DFT results

Compound	Space group	System	Functional	Atomic volume [Å^3/atom]	experiment
YSi2	P6/mmm	+3% biaxial strain in the (0001) plane	PET-OMAD-S (machine-learned potential)	19	unstrained YSi2 (P6/mmm): volume = 17.53 Å³/atom (diffraction)